Calculated properties

Q: What does PBEsol give for a (001)-oriented TiGeSi surface (C2/c) (8.6 Å film)?
A: The electron work function is 3.89 eV.

Q: What does PBEsol give for a (010) film of Ga3Sn (about 8 Å thick (on the ordered crystal's own axes), with Pb for the outermost Sn)?
A: The electron work function is 4.09 eV.

Task: estimate the PBEsol result for a (110)-oriented LiSc2Pt surface (Fm-3m) (6.9 Å film).
Answer: electron work function 3.53 eV

Q: What does PBE give for a (010)-oriented ZrTa surface (Cmmm) (9.5 Å film)?
A: The electron work function is 4.08 eV.

Q: What does PBEsol give for a (10-10)-oriented α-Co surface (P63/mmc) (10.6 Å film)?
A: The electron work function is 4.85 eV.
As measured, Co (hcp, P63/mmc) has a work function of 4.92 eV (He I UPS).

Task: estimate the rev-vdW-DF2 result for the (110) surface of W2GeSi3 (P4mm) (4.6 Å film).
Answer: electron work function 4.83 eV

Q: What does optB86b-vdW give for the (110) surface of rock-salt InN (Fm-3m) (8.2 Å film)?
A: The electron work function is 4.70 eV.

Q: What does PBE give for the (11-20) surface of WSiC2 (R3m) (7.8 Å film)?
A: The electron work function is 4.59 eV.

Q: What does r2SCAN give for the (110) surface of beta1-Cu3Al (Fm-3m) (6.2 Å film)?
A: The electron work function is 4.74 eV.

Task: estimate the r2SCAN result for a two-dimensional crystal of HfTe2 (P-3m1) (1 layer).
Answer: electron work function 4.78 eV

Task: estimate the revPBE result for a (010) film of TiSnO4 (about 10 Å thick ({110} on the underlying tetragonal axes), with Se for the outermost O).
Answer: electron work function 5.46 eV

Task: estimate the rev-vdW-DF2 result for a sheet of PdBr2 (R-3m) (1 layer).
Answer: electron work function 5.61 eV